How well do first-principles methods describe NdIrP (I41md)?

### Lattice constant a
| source | value | notes |
|---|---|---|
| PBEsol | 4.01 Å | calculated |
| expt. | 4.065 Å | X-ray diffraction |

### Lattice constant c
| source | value | notes |
|---|---|---|
| PBEsol | 14.16 Å | calculated |
| expt. | 14.221 Å | X-ray diffraction |